rhombohedral MgNiO3 (space group R-3) by r²SCAN+U => ΔHf -1.66 eV/atom
Hf2CPo (space group P63/mmc) by r2SCAN => ΔHf -0.70 eV/atom
tetragonal Cd3SiP2S2 (space group P-4m2) by Meep, on r²SCAN with the gap of HSE06 => efficiency η of a metalens zone (λ = 633 nm) 52 %
orthorhombic PrRe4Si2 (space group Cmmm) by r2SCAN => ΔHf -0.46 eV/atom
rhombohedral perovskite lanthanum gallium oxide by r²SCANh => calculated minimum direct band gap 5.58 eV, calculated E_gap with SO coupling 5.44 eV, ρ 7.28 g/cm^3, decomposition energy ΔEd (compound minus competing phases) -18 meV per atom [experiment: LaGaO3 (Pnma): band gap = 4.4 eV; LaGaO3 (perovskite, Pnma): density = 7.208 g/cm³ (from unit-cell volume)]
K2HfTe2Br (space group P-3m1) by r²SCAN+rVV10 => volume 31.4 A^3/atom
monoclinic Rb2GaAlSn4 (space group Cc), temperature: 600, bands: hse06, carriers: holes, doping: 19 by strained cells' levels (r²SCAN, without spin-orbit coupling) => hole deformation potential 2.8 eV
orthorhombic TlAuS(001) surface (space group Cmce) by r2SCAN => surface energy 0.10 J/m²
orthorhombic K2Ag2Au (space group Immm) by r2SCAN => net magnetic moment μ 0.00 μB per atom
rhombohedral NaNbO3 (sodium metaniobate) (space group R3c) by r2SCAN => max. k_t² 36.7 %, piezoelectric charge coefficient d33 along the direction of its maximum 85.0 pC/N, maximum longitudinal piezoelectric stress coefficient 5.65 C/m², max. clamped-film piezoelectric constant e31,f 7.29 C/m², largest g33 over all crystal orientations 93.9 mV m/N, maximum energy harvesting figure of merit e31,f²/ε 61.2 GPa
cubic LiCu2 (space group Fd-3m) by r2SCAN => net magnetic moment μ 0.00 μB per atom
monoclinic TbFe4As3 (space group C2/m) by r2SCAN => rigidity modulus 46 GPa, tensile modulus 119 GPa